[SevenNet-0 (machine-learned potential)] Ta2Mg2O7 (C2/m): V/N = 14.0 Å^3/atom
[SevenNet-0 (machine-learned potential)] PtGe3Ni2Si3 (Amm2), P = 16 GPa: V/N = 13.9 Å^3/atom
[r2SCAN meta-GGA] Ge4SiC (P3m1), P = 15 GPa: V/N = 16.2 Å^3/atom
[r2SCAN+rVV10] Sn2H2Cl4 (P21/c), at 0.5 GPa: V/N = 23.5 Å^3/atom
[r2SCAN+D3(BJ)] Sn4HfSe10 (P-3m1), biaxially strained by +0.5% in the (0001) plane: V/N = 26.2 Å^3/atom
[r2SCAN meta-GGA] MnAlGe (Pmmn), spins 90° spiral (remark: doubtful): V/N = 15.3 Å^3/atom [observed: MnAlGe (P4/nmm): volume = 15.15 Å³/atom (diffraction)]
[HISS] AgNi4Ca2Sb3 (P-4m2): V/N = 18.9 Å^3/atom
[PET-OMat-S (machine-learned potential)] SnPb3SeTe2S (Pmm2), ordered Pmm2 structure with 62% unlike-atom pairs: V/N = 32.7 Å^3/atom